DFT results

compound & space group & system & functional & remark & result & expt. \\
\hline
AgCu2PS4 & Pmn21 & - & HSE06 & - & calculated maximum gap around the Fermi energy 2.427 eV; calculated energy gap between occupied and unoccupied states 2.427 eV & - \\
CrPSe4 & P-1 & neutral Li at an interstitial site, 36-atom supercell, referenced to the pure elements & r2SCAN & doubtful: it includes the strain energy of another functional's geometry & energy of formation -1.25 eV & - \\
Sc5PdNi4(110) slab & P4/mmm & 4.5 Å slab & AM05 & - & calculated E_gap 0.00 eV & - \\
In4Ga2PAs5 & Pmm2 & neutral In vacancy (site 1 of 4), 24-atom host supercell & PBEsol & - & mean outward displacement of first-shell atoms from the defect site -0.403 angstrom; largest displacement of a host atom 0.464 angstrom & - \\
NbMo4 & - & (010) film, about 9 Å thick ({110} on the underlying cubic axes) & PBEsol & - & WF 4.59 eV & - \\
HfCoNiIn & F-43m & - & HSE12s & - & net magnetic moment μ 0.50 Bohr magnetons per atom & - \\
ZnGa2S2Se2 & P1 & - & r2SCAN & - & elastic-constant Debye temperature T_D 300.7 K & - \\
ScZrRh2(110) slab & Fm-3m & 4.6 Å slab & PBEsol & - & surface energy σ 1.60 J/m² & - \\
AuCuNi3Sn2 & P1 & neutral Sn on the Au site, 35-atom host supercell & PBEsol & - & N(E) within ~0.4 eV of E_F 0.653 states/eV per atom & - \\
TiNbO4(100) slab & Pmma & 7.8 Å slab & LDA & - & calculated E_gap 0.00 eV & - \\
RhPt2Al3 & P4/mmm & - & r2SCAN & - & volume 14.0 A^3/atom & - \\
rhombohedral dibismuth tritelluride & R-3m & - & DD-r2SCANH & - & calculated maximum gap around the Fermi energy 0.839 eV; calculated energy gap between occupied and unoccupied states 0.839 eV & band gap = 0.17 eV (rhombohedral tetradymite) \\